* AlB2-type ScB2 (No. 191): BLYP enthalpy of formation -0.81 eV atom⁻¹ [observed: formation enthalpy -307 kJ/mol (298 K, solute-solvent drop calorimetry)]
* skutterudite PrRu4P12: PBE0 enthalpy of formation -0.85 eV atom⁻¹
* Na2In2GeS6 (No. 9): r²SCAN enthalpy of formation -0.93 eV atom⁻¹
* TiRh (No. 123): r²SCAN+D4 enthalpy of formation -0.78 eV atom⁻¹ [observed: TiRh (phase not stated): formation enthalpy -143 kJ/mol, or -0.741 eV/atom (calorimetry at 1400 K, high-temperature mixing calorimetry)]
* cubic CaZrO3 (No. 221): r²SCAN+rVV10 enthalpy of formation -3.44 eV atom⁻¹ [observed: CaZrO3 (Pnma): formation enthalpy -1767 kJ/mol (298 K, Kubaschewski's thermochemical tables)]
* tetragonal PbTiO3 (P4mm): r²SCANh enthalpy of formation -2.55 eV atom⁻¹ [observed: formation enthalpy -286.5 kcal/mol, or -2.485 eV/atom (distorted CaTiO3 type, 298 K)]
* (NH4)6Sb4(SO4)3F12 (P3): PBE (remark: it relaxed far from the starting structure) enthalpy of formation -1.23 eV atom⁻¹
* TaPt3 (No. 11): r²SCAN enthalpy of formation -0.77 eV atom⁻¹
* TaCl3 (C2/m): r²SCAN+rVV10, corrected for spin-orbit coupling enthalpy of formation -1.50 eV atom⁻¹ [observed: TaCl3 (phase not stated): formation enthalpy -553.12 kJ/mol (298 K)]
* dolomite CaMg(CO3)2 (R-3): PET-MAD (a learned potential that was trained on r²SCAN), at its own relaxed structure and not DFT's enthalpy of formation -2.33 eV atom⁻¹ [observed: formation enthalpy -2330 kJ/mol (298.15 K, Holland-Powell assessment of calorimetry and phase equilibria)]
* Li2SiO3 (Cmc21): PET-OMat (a learned potential that was trained on PBE), at its own relaxed structure and not DFT's enthalpy of formation -2.55 eV atom⁻¹ [observed: formation enthalpy -1648.1 kJ/mol (298 K)]
* LiAlSi2O6 (C2/c): revPBE+D3 enthalpy of formation -2.75 eV atom⁻¹ [observed: formation enthalpy -3055 kJ/mol, or -3.166 eV/atom (α-spodumene)]
* cubic Sc2O3 (Ia-3): HSE06 enthalpy of formation -3.75 eV atom⁻¹ [observed: formation enthalpy -1909 kJ/mol, or -3.957 eV/atom (C-type (bcc), 298.15 K)]
* UO2 (No. 225): HSE06 enthalpy of formation -3.79 eV atom⁻¹ [observed: formation enthalpy -1084 kJ/mol (CaF2 type, 298 K)]
* Na6Si3OS8 (No. 14): r²SCAN+rVV10 enthalpy of formation -1.38 eV atom⁻¹
* C40 TaSi2 (No. 181): HSE06 enthalpy of formation -0.54 eV atom⁻¹ [observed: formation enthalpy -27.9 kcal/mol (298 K)]